DFT results

crystal & space group & functional & remark & result & observed \\
\hline
Cu$_7$BeGe (001) surface & Cm, #8 & DFT (r2SCAN) & - & surface energy per unit area 1.17 J m-2 & - \\
CdTe & Pbca & r2SCAN+rVV10 & - & incompressibility 13 GPa & CdTe (zincblende, F-43m): bulk modulus = 42 GPa (powder, high-pressure XRD) \\
Ba$_2$Pt & Pnma, #62 & r2SCAN+rVV10 & - & ρ 7.41 g/cm^3; energy above the convex hull of competing phases 71 meV per atom; atomisation energy per atom 4.12 eV per atom; N(E$_F$) 0.91 per eV per atom & - \\
Co$_4$NiPt$_4$ & C2/m, #12 & DFT (r2SCAN) & - & cell volume per atom 13.1 A^3/atom & - \\
PrScS3 & Pnma & r2SCAN+rVV10 & - & cell volume per atom 22.3 A^3/atom & - \\
Cs2MgS3 & P21/c & r2SCAN+rVV10 & - & ρ 3.30 g/cm^3; energy above the convex hull of competing phases 55 meV per atom; atomisation energy per atom 3.40 eV per atom & - \\
TlAgMg$_3$Te$_5$ & P1, #1 & r2SCAN+rVV10 & - & incompressibility 39 GPa & - \\
Ba24Zr3RuO31S & Pmm2 & DFT (r2SCAN) & the magnetic order is undecided & maximum local magnetic moment 1.17 μB; net magnetization 0.02 T; ferromagnetic stabilization energy relative to the lowest competing magnetic order 0.0 meV per magnetic atom & - \\